formula, symmetry, case, lab value, method, remark, result
TiNiAsO6, P-31c, -, -, r2SCAN+U shifted to the HSE06 gap, -, refractive index at 589 nm 1.53
In3IrSc4, P4/mmm, 193Ir nuclear gamma resonance (NGR) spectrum, -, r²SCAN, -, iridium quadrupole splitting Δ 0.96 mm/s; EFG V_zz (Ir) 6.22 ×10²¹ V/m²; asymmetry parameter of the electric field gradient at Ir 0.00
FeB, Cmcm, -, "FeB (Pnma): magnetic anisotropy constant = 0.4 MJ/m³ (an effective constant for the orthorhombic crystal, at room temperature)", r2SCAN + SOC, -, magneto-crystalline anisotropy energy density K_MCA 0.60 MJ/m³; magnetic anisotropy energy (MAE) 0.060 meV per magnetic atom
Y6AuTe5, C2/m, 197Au Mössbauer spectrum, -, r2SCAN+rVV10, -, gold quadrupole splitting Δ 0.54 mm/s; EFG V_zz (Au) 4.77 ×10²¹ V/m²; asymmetry parameter of the electric field gradient at Au 0.67
AuPt2Sr5, I4/mcm, 197Au nuclear gamma resonance (NGR) spectrum, -, r²SCAN, -, gold quadrupole splitting Δ -1.50 mm/s; EFG V_zz (Au) -14.1 ×10²¹ V/m²; asymmetry parameter of the electric field gradient at Au 0.00
AlCo8Sc3, R3m, -, -, r2SCAN + SOC, -, orbital moment per Al atom (M ∥ c) -0.004 μB; orbital moment per Al atom (M ∥ a) -0.004 μB
film of BiFeO3(11-20) on SiGe(110), -, -, -, r2SCAN+rVV10, -, interfacial dipole energy -1.43 eV
MnAuTe4, C2/m, -, -, r2SCAN+rVV10, -, EFG V_zz (Au) -22.4 ×10²¹ V/m²; asymmetry parameter of the electric field gradient at Au 0.15
IrPbBa2O6, C2/m, -, -, r²SCAN, -, EFG V_zz (Ir) 1.99 ×10²¹ V/m²; asymmetry parameter of the electric field gradient at Ir 0.62; absolute value of the nuclear quadrupole coupling constant of iridium 39.2 MHz; highest pure quadrupole resonance frequency of iridium 20.8 MHz
rhombohedral lanthanum aluminium oxide, -, nearest-neighbor N_{O}–V_{O} pair, -, HSE06, shallow levels aren't counted, q_min (most negative stable charge) -1 e
SrCaCu2F8, I-4, -, -, r²SCAN, -, rms thermal displacement of F atoms parallel to c at 298 K 0.144 Å; 298 K rms displacement ⟨u_⊥c²⟩^(1/2) of fluorine atoms 0.130 Å
CaCoO5As, P2_12_12_1, -, -, r2SCAN+U, -, minimum arsenic–oxygen bond distance d_min 1.68 Å; minimum cobalt–oxygen bond distance d_min 1.81 Å; minimum calcium–oxygen bond distance d_min 2.34 Å
KTl2TbBr6, R3, -, -, HSE06, 4f levels left out, calculated band-gap energy (incl. SOC) 4.46 eV; calculated spin-orbit-corrected direct band-gap energy 4.55 eV
WRu2Ir, Amm2, 193Ir Mössbauer spectrum, -, r²SCAN, -, iridium quadrupole splitting Δ -1.53 mm/s; EFG V_zz (Ir) -9.87 ×10²¹ V/m²; asymmetry parameter of the electric field gradient at Ir 0.18
RhFe2O, P3m1, -, -, r2SCAN + SOC, -, magneto-crystalline anisotropy energy density K_MCA -0.68 MJ/m³; magnetic anisotropy energy (MAE) -0.10 meV per magnetic atom
trigonal caesium bismuth bromide, -, -, -, r2SCAN + SOC, -, "intrinsic Seebeck coefficient along the a axis at 900 K -553 uV/K; thermopower S (undoped, c direction, 900 K) 438 uV/K"
PtPd14V, P4/mmm, -, -, r²SCAN, -, EFG V_zz (Pt) 3.28 ×10²¹ V/m²; asymmetry parameter of the electric field gradient at Pt 0.00
GaN channel with an a-Sr0.9Tb0.1O1.05 dielectric, -, -, -, r²SCAN, a learned potential made the glass, insulator density 4.718 g cm⁻³; ion-clamped dielectric constant of the insulator 3.420
film of TiB(001) on YMg(100), -, -, -, r2SCAN+rVV10, the work of separation and contact potential missed their lab checks, contact potential 0.61 eV
ZnV0.5Rh1.5O4, Fd-3m, randomly mixed alloy, -, HSE06, -, calculated VBM–CBM gap 2.62 eV
Ag2PdLa, Cmcm, -, -, r²SCAN, -, spectral extent of optical hyperbolicity 0.00 eV
eta-Ni2Ti4O, -, -, -, PBEsol, in its own antiferromagnetic order, magnetic moment 0.00 Bohr magnetons per atom
Si3Ge channel with an a-CaO dielectric, -, -, -, r2SCAN with hybrid band edges, a learned potential made the glass; this method failed its lab check, ΔE_c (barrier for electrons) 1.715 eV
Ga5PtHf, P4/mmm, -, -, r²SCAN, -, EFG V_zz (Pt) 3.67 ×10²¹ V/m²; asymmetry parameter of the electric field gradient at Pt 0.00
Y5Ta2C7, Cmmm, -, -, r²SCAN, -, magnetic moment 0.00 Bohr magnetons per atom
Sc3IrGe2, Pnma, 193Ir Mössbauer spectrum, -, r²SCAN, -, iridium quadrupole splitting Δ 7.13 mm/s; EFG V_zz (Ir) 46.1 ×10²¹ V/m²; asymmetry parameter of the electric field gradient at Ir 0.12
CuMgMn4O8, P1, -, -, r²SCAN, -, T_CW -169 K
Mn3Ag2Sr4O8Se2, I4/mmm, -, -, r²SCAN, -, T_Curie 210 K; mean-field ordering temperature 348 K; T_CW 321 K; total magnon bandwidth W_mag 96 meV; magnon stiffness 97 meV Å²; exchange stiffness coefficient 1.5 pJ/m
RuCoCa2O6, P-1, -, -, r2SCAN+U, -, heat of formation -2.11 eV per atom
bismuth metasilicate, Cmc2_1, "point defect Sm_{Bi}, optimal growth conditions for forming the defect", -, r2SCAN with HSE06 band edges, further charges may be stable, "formation energy (charge 0, Fermi level at VBM) 0.35 eV"
BaSbTe2F, P4/nmm, -, -, r2SCAN+rVV10 shifted to the HSE06 gap, -, refractive index at 589 nm 1.77
AgBa6N3, P-1, -, -, r2SCAN+rVV10, -, minimum barium–nitrogen bond distance d_min 2.70 Å; minimum silver–barium bond distance d_min 3.35 Å